Computed values

Task: estimate the LDA (VWN) result for CoPt2NiAl4 (Amm2).
Answer: theoretical band gap Eg 0.00 eV

Task: estimate the BLYP result for YGe2 (P6/mmm).
Answer: theoretical band gap Eg 0.00 eV
Experimentally, YGe2 (phase not stated) has a band gap of 0 eV (a metal, no gap).

Q: What does r2SCAN0 give for Hf2ZrTiO8 (I-42m) (+3% biaxial strain in the (001) plane)?
A: The theoretical band gap Eg is 5.80 eV.

Task: estimate the LDA result for Sc2GaAlN4 (Cm) ((001) biaxial strain, ε = -3%).
Answer: theoretical band gap Eg 0.98 eV

Task: estimate the PBE result for Be3CdO4 (Amm2) (on the lattice of Be3ZnO4).
Answer: theoretical band gap Eg 2.54 eV

Q: What does PBE0@PBE give for ordered Mg0.5Zn0.5O (P3m1)?
A: The theoretical band gap Eg is 4.21 eV.
In the lab, Mg0.5Zn0.5O (alloy) shows a band gap of 4.5 eV (film, metastable solid solution).

Task: estimate the HSE06@PBE result for ordered Ga0.5Al0.5N (Pm) ((100) biaxial strain, ε = +1.5%).
Answer: theoretical band gap Eg 2.88 eV

Q: What does LDA give for In5S5Cl (P21/m)?
A: The theoretical band gap Eg is 1.05 eV.

Task: estimate the PBEsol result for Fe2IrNi (P2/m) (remark: not the ground state).
Answer: theoretical band gap Eg 0.00 eV

Q: What does revPBE+D3(BJ) give for α-cesium antimony chloride (P321) (pressurized to 2 GPa)?
A: The theoretical band gap Eg is 2.06 eV.
As measured, Cs3Sb2Cl9 (P321) at ambient pressure has an optical gap of 2.86 eV (single crystal, 295 K, UV-vis absorption edge).

Task: estimate the r2SCAN result for Al2NP (R3m) (-0.5% [1-100] uniaxial strain).
Answer: theoretical band gap Eg 0.00 eV

Q: What does HSE06@PBE give for ordered In0.125Ga0.875Se (P3m1) ([1-100], [0001] shear strain component = +1.2%)?
A: The theoretical band gap Eg is 1.52 eV.

Task: estimate the HSE06 result for 2H-WSe2 (P63/mmc).
Answer: theoretical band gap Eg 1.45 eV
Experimentally, it has a band gap of 1.2 eV (n-type).

Task: estimate the HSE06 result for GaAlNP (Pmc2_1).
Answer: theoretical band gap Eg 1.50 eV

Task: estimate the HSE03 result for silicon diselenide (Ibam).
Answer: theoretical band gap Eg 2.17 eV
Experiment gives SiSe2 (phase not stated) a band gap of 2.4 eV.

Task: estimate the PBEsol result for AlWMo2 (P2/m) (+1.6% biaxial strain in the (100) plane, other dimensions held).
Answer: theoretical band gap Eg 0.00 eV